Computed values

Crystal  Symmetry  System  Method  Calculated smallest direct gap [eV]  observed
anatase TiO2  I4_1/amd  relaxed from anatase  GFN1-xTB (tight binding)  1.776  smallest direct gap = 3.5 eV (anatase)
Be2C  Fm-3m  +1.6% biaxial strain in the (110) plane  DFT (PBEsol)  3.745  -
rhombohedral MgCdSn2O6  R3  pressurized to 10 GPa  r2SCAN meta-GGA  2.766  -
Bi3AlO6  Imm2  -  HSE06@PBE  2.627  -
Ba2AlTaO6  Fm-3m  -  DFT (PBE)  3.688  -
trigonal ScAl2N3  P3m1  -  GW (G0W0@LDA)  4.237  -
orthorhombic KSn3P3  Pnma  -3.6% axial strain along [010] at fixed cross-section  DFT (PBE)  1.358  -
LaY3O6  R3  +2.4% biaxial strain in the (0001) plane, other dimensions held  HSE06@PBE  5.869  -
2H-Si  -  -1% uniaxial strain parallel to [1-100]  PBE0  2.494  unstrained Si (Fd-3m): smallest direct gap = 3.5 eV (approximate value)
zincblende ZnSe  F-43m  pressurized to 3 GPa  DFT (PBE)  1.331  ZnSe (F-43m) at ambient pressure: band gap = 2.69 eV (direct)
trigonal Cd2HgZnS4  P3m1  -2% uniaxial strain parallel to [11-20]  HSE06@PBE  1.568  -
monoclinic SnSi5C6  C2  (100) in-plane biaxial strain of +0.8%  HSE06@PBE  2.348  -
Cu3TeS3Cl  R3m  -  HSEsol  1.933  -
InGaScAlO6  R3  +1% uniaxial strain along [0001], other dimensions held  DFT (PBEsol)  3.010  -
orthorhombic Na2Bi2S3Se  Imm2  -2.4% uniaxial strain parallel to [010]  HSE06@PBE  1.082  -
hexagonal CdSe  -  (0001) in-plane biaxial strain of +0.8%  HSE06@PBE  1.441  unstrained CdSe (α, P63mc): band gap = 1.74 eV (298 K)
wurtzite AlSb  -  -2.25% axial strain along [0001] at fixed cross-section  r2SCAN+D3(BJ)  1.336  unstrained AlSb (phase not stated): smallest direct gap = 2.3 eV (298 K, at zone centre)
h-BN  -  -  rSCAN  4.090  BN (hexagonal (h-BN), P63/mmc): smallest direct gap = 6.4 eV (film, 300 K, photocurrent spectroscopy)
tetragonal Na2SnPbI6  P4/mmm  pressurized to 1.5 GPa  PBE0@PBE  1.189  -
tetragonal KNa2LiO2  I4mm  -  HSE06 hybrid DFT  3.203  -
hexagonal ordered Ge0.75Si0.25  P6_3mc  (0001) in-plane biaxial strain of -1.6%  HSEsol  1.081  -
monoclinic Pb2ZrHfO6  Cm  -  HSE06@PBE  4.100  -
tetragonal HfSnO4  P-4m2  pressurized to 20 GPa  GW (G0W0@PBEsol)  3.978  -
ZrO2  Pca21  at 7.5 GPa  DFT (PBEsol)  3.977  ZrO2 (monoclinic, P21/c) at ambient pressure: smallest direct gap = 5.3 eV (electron energy loss spectroscopy)